Computed values

compound & space group & system & functional & volume [Å³ per atom] & expt. \\
\hline
trigonal SiC & P3m1, no. 156 & -2.4% (10$\bar{1}$0) biaxial strain & DFT (PBEsol) & 9.9 & unstrained SiC (R3m): volume 10.34 Å³/atom (diffraction) \\
trigonal RhRu$_2$Ag & P3m1, no. 156 & - & SCAN & 14.2 & - \\
monoclinic Ge$_2$Sb$_2$Te$_5$ & Cm, no. 8 & - & PET-MAD-S 1.6 (machine-learned potential) & 31.9 & - \\
cubic perovskite SrTiO$_3$ & - & - & DFT (PBE) & 12.2 & volume 11.91 Å³/atom (diffraction) \\
rhombohedral AlB$_3$N$_2$P$_2$ & R3m, no. 160 & - & DFT (PBE) & 10.1 & - \\
tetragonal YInN$_2$ & P4/mmm, no. 123 & under an applied pressure of 3 GPa & SevenNet-l3i5 (machine-learned potential) & 13.8 & - \\
orthorhombic PtPdGeSi & Pmn2$_1$, no. 31 & +1% [001] uniaxial strain & SevenNet-0 (machine-learned potential) & 16.0 & - \\
rhombohedral In$_3$GaSbP$_3$ & R3m, no. 160 & -1.5% (0001) biaxial strain & DFT (r2SCAN) & 25.9 & - \\
tetragonal PbS$_2$ & I4/mcm, no. 140 & +1% (100) biaxial strain & DFT (r2SCAN) & 24.0 & - \\
tetragonal PdS & - & - & DFT (r2SCAN) & 17.4 & volume 17.08 Å³/atom (diffraction) \\
orthorhombic Nb$_3$Al$_5$ & Pmmm, no. 47 & -1.5% (001) biaxial strain & PET-OMat-S (machine-learned potential) & 16.2 & - \\
rhombohedral Mg$_2$SSe & R3m, no. 160 & - & vdW-DF-cx & 25.2 & - \\